Within PET-OMAD-S (machine-learned potential), BaAg2SiSe4 in I-42m (+1% biaxial strain in the (001) plane) is found to have a lowest optical phonon frequency at Γ (imaginary shown as negative) of -50.15 1/cm.

Within LDA, β-nickel monoaluminide (-2% axial strain in the [110] direction) is found to have a lowest optical phonon frequency at Γ (imaginary shown as negative) of 299.7 1/cm.

CaF2-type nickel disilicide (under biaxial strain of +2.25% in the (110) plane) was studied in MACE-MPA-0 (machine-learned potential), where its lowest optical phonon frequency at Γ (imaginary shown as negative) equals 238.2 1/cm.

Within HSE06+D3(BJ), arsenic sulfoiodide in C2/m is found to have a lowest optical phonon frequency at Γ (imaginary shown as negative) of -80.78 1/cm.

Within PBEsol, scandium tantalate in C2/c (constrained to the LuTaO4 lattice) is found to have a lowest optical phonon frequency at Γ (imaginary shown as negative) of 80.11 1/cm, a ⟨ε_∞⟩ of 5.342 and a static refractive index n(0) averaged over directions of 2.311.

Within PET-MAD-S 1.6 (machine-learned potential), PtZnSi in F-43m is found to have a lowest optical phonon frequency at Γ (imaginary shown as negative) of 189.6 1/cm.

PtPdPb4 in P4/mmm was studied in HISS, where its lowest optical phonon frequency at Γ (imaginary shown as negative) equals 36.86 1/cm.

Within CHGNet 0.3.0 (machine-learned potential), TaW5 in Cmmm (at 1.5 GPa) is found to have a lowest optical phonon frequency at Γ (imaginary shown as negative) of 58.98 1/cm.

Within MACE-MPA-0 (machine-learned potential), CdZn4Te5 in P3m1 is found to have a lowest optical phonon frequency at Γ (imaginary shown as negative) of 14.80 1/cm.

Within MACE-MPA-0 (machine-learned potential), Sn4PbSe5 in I4/m is found to have a lowest optical phonon frequency at Γ (imaginary shown as negative) of 13.24 1/cm.

MgBiSbF8 in Cm was studied in r²SCAN+D3(BJ), where its lowest optical phonon frequency at Γ (imaginary shown as negative) equals 92.30 1/cm.

Within CHGNet 0.3.0 (machine-learned potential), MnAlF5 in Immm (+2.4% biaxial strain in the (100) plane) is found to have a lowest optical phonon frequency at Γ (imaginary shown as negative) of 61.94 1/cm.

Within PET-OMat-S (machine-learned potential), KCo2As2 in I4/mmm is found to have a lowest optical phonon frequency at Γ (imaginary shown as negative) of 101.4 1/cm.

Hg3STe2 in P63mc was studied in r2SCAN, where its lowest optical phonon frequency at Γ (imaginary shown as negative) equals 12.28 1/cm.

Within PBEsol, Sc2S in P-3m1 (+1.2% axial strain in the [1-100] direction) is found to have a lowest optical phonon frequency at Γ (imaginary shown as negative) of 179.5 1/cm.

Within PBEsol, LaZnGa2 in P4/mmm is found to have a lowest optical phonon frequency at Γ (imaginary shown as negative) of 13.59 1/cm.

zirconium molybdate in C2/m ([100], [010] shear strain component = +1.12%) was studied in HSE06+D3(BJ), where its lowest optical phonon frequency at Γ (imaginary shown as negative) equals 56.60 1/cm.

SrClI in P4/nmm (constrained to the SrBrI lattice) was studied in r2SCAN, where its lowest optical phonon frequency at Γ (imaginary shown as negative) equals 26.13 1/cm, its ⟨ε_∞⟩ equals 3.457, its static refractive index n(0) averaged over directions equals 1.859 and its n_e − n_o equals -0.009.

Within PET-OMat-S (machine-learned potential), Ir5RhSi4 in C2/m (under biaxial strain of +1.2% in the (001) plane) is found to have a lowest optical phonon frequency at Γ (imaginary shown as negative) of 74.20 1/cm.

Within r²SCAN+D3(BJ), Ba2CdH6 in Fm-3m is found to have a lowest optical phonon frequency at Γ (imaginary shown as negative) of 96.60 1/cm, a ⟨ε_∞⟩ of 5.080, a static refractive index n(0) averaged over directions of 2.254 and a n_e − n_o of 0.000.

CaRu3B2 in P6/mmm was studied in SevenNet-l3i5 (machine-learned potential), where its lowest optical phonon frequency at Γ (imaginary shown as negative) equals 103.5 1/cm.

Within r2SCAN, ZnAs in Pbca (-2.4% uniaxial strain along [010]) is found to have a lowest optical phonon frequency at Γ (imaginary shown as negative) of 55.83 1/cm, an average κ_L at 300 K of 3.215 W m-1 K-1 and a direction-averaged lattice contribution to the thermal conductivity at 300 K with every element isotopically pure of 3.230 W m-1 K-1. In the lab, unstrained ZnAs (Pbca) shows a thermal conductivity of 2 W/(m K) (295 K, total conductivity measured at 2-400 K).

Within vdW-DF3-opt2, RhNiHg2 in P4/mmm is found to have a lowest optical phonon frequency at Γ (imaginary shown as negative) of 42.09 1/cm.

Within PBEsol, ZnTa2N4 in Fd-3m is found to have a lowest optical phonon frequency at Γ (imaginary shown as negative) of -149.2 1/cm.

Within PET-OMAD-S (machine-learned potential), Ag2Pb2S3 in C2/m (constrained to the Na2Pb2S3 lattice) is found to have a lowest optical phonon frequency at Γ (imaginary shown as negative) of -88.66 1/cm.

OsPd5 in Cmmm was studied in r2SCAN, where its lowest optical phonon frequency at Γ (imaginary shown as negative) equals 120.7 1/cm.

Within GFN1-xTB (tight binding), C9Si in R3m is found to have a lowest optical phonon frequency at Γ (imaginary shown as negative) of 216.5 1/cm.

RbLaO2 in R-3m was studied in PBEsol, where its lowest optical phonon frequency at Γ (imaginary shown as negative) equals 62.15 1/cm, its average κ_L at 300 K equals 4.484 W m-1 K-1, its lattice thermal conductivity perpendicular to the c axis at 300 K equals 5.542 W m-1 K-1, its c-axis κ_lat at 300 K equals 2.368 W m-1 K-1 and its direction-averaged lattice contribution to the thermal conductivity at 300 K with every element isotopically pure equals 4.503 W m-1 K-1.

Within HSE06, lithium tetraselenophosphate in P-43m is found to have a lowest optical phonon frequency at Γ (imaginary shown as negative) of 62.58 1/cm.

ordered SrTi0.5Zr0.5O3 in C2/m was studied in MACE-MPA-0 (machine-learned potential), where its lowest optical phonon frequency at Γ (imaginary shown as negative) equals 65.40 1/cm.

BaLa2YRu in P4/mmm was studied in MACE-MPA-0 (machine-learned potential), where its lowest optical phonon frequency at Γ (imaginary shown as negative) equals 19.14 1/cm.

rhombohedral double perovskite Ba2BiSbO6 was studied in r2SCAN, where its lowest optical phonon frequency at Γ (imaginary shown as negative) equals 23.64 1/cm.